DFT results

Ga₄GeO₄ (Cmc2₁) by HSE06 => density 4.506 g cm⁻³, average nearest-neighbour interatomic distance 1.940 Å, cell parameter a 6.409 Å, b-axis lattice constant 9.330 Å, c-axis length 10.24 Å, mean distance d_avg of the 3 nearest atoms from the Ga site 1.914 Å
Co₃Mo₂Al (P4/mmm) by HSE06 => DOS within ~0.2 eV of EF 0.325 states/eV per atom, Hill-averaged shear modulus GH 160.8 GPa, E_VRH 400.5 GPa, c11 536.6 GPa, c12 99.22 GPa, c13 165.3 GPa
Ba2CaRuSe6 (I4/m), +2.4% biaxial strain in the (001) plane by PBEsol => net magnetization 0.11 μ_B/atom
chalcopyrite CuTlTe₂ by r²SCAN => DOS within ~0.2 eV of EF 0.082 states/eV per atom
C7BrF4N (Pna21) by PET-OMAD-S+D3(BJ) (machine-learned potential) => mean atomic volume 13.9 Å³/atom; vs expt.: volume 14.34 Å³/atom (180 K, diffraction)
LiGaS₂ (I4̄2d) by PBEsol => wavenumber of the lowest-lying optical phonon at the Brillouin zone centre (negative if imaginary) 111.4 1/cm
AlBN2 (P-4m2), -1.5% biaxial strain in the (110) plane by GLLB-SC => CBM effective mass 0.45 m_e
CaLa₂Zn₆ (P6/mmm) by PET-OMat-S (machine-learned potential) => mean atomic volume 22.8 Å³/atom